Benchmark for C6H10Br2HgN2S4 (P-1)

### Volume
| source | value | notes |
|---|---|---|
| r²SCAN+D3(BJ) | 13.86 Å³/atom | calculated |
| rVV10 | 13.89 Å³/atom | calculated |
| HSE06+D3 | 14.43 Å³/atom | calculated |
| PET-MAD-S 1.6+D3(BJ) (machine-learned potential) | 14 Å³/atom | calculated |
| r²SCAN+rVV10 | 13.7 Å³/atom | calculated |
| experiment | 14.02 Å³/atom | 293 K, diffraction |